Simulation summary

Compound, Space group, Case, Method, Remark, Result, measured
IrO₂ (iridium dioxide), P4₂/mnm, ε_biax = +1.5% in the (110) plane, PBEsol, -, computed band gap 0.00 eV, "unstrained IrO2 (rutile, P42/mnm): band gap = 0 eV (metallic, no gap)"
NbMnO₄, Cmmm, -, PET-OMat-S (machine-learned potential), not the ground state, volume 12.0 A^3/atom, -
theta-aluminum oxide, -, +2.4% uniaxial deformation along [001], PBEsol, -, distance from aluminum to the furthest atom in its first coordination sphere 2.006 Å; mean ε_trans -0.845 %, -
Ca2TiSnO6, P4mm, -, MACE-MPA-0+D3(BJ) (machine-learned potential), -, volume 12.6 A^3/atom, -
CdHgTe2, P-4m2, -, PBEsol, -, shear modulus (VRH average) 13.96 GPa; Young's modulus (Voigt–Reuss–Hill average) 37.66 GPa; elastic stiffness coefficient c11 64.54 GPa; elastic stiffness coefficient c12 24.61 GPa; elastic stiffness coefficient c13 36.15 GPa; elastic stiffness coefficient c33 52.26 GPa, -
rock-salt lead(II) selenide, Fm3̄m, -, PBE, -, volume 29.9 A^3/atom, volume = 28.71 Å³/atom (diffraction)
AlSb (aluminum antimonide), Pmmn, ε_biax = +0.8% in the (100) plane, PBE, -, distance from aluminum to the furthest atom in its first coordination sphere 2.912 Å; lattice strain Δd/d_0 of the (100) planes -0.829 %, -
Ga₂AlAg₃S₃Se₃, Cm, -, r2SCAN, doubtful: it includes the strain energy of another functional's geometry, formation enthalpy -0.29 eV atom⁻¹, -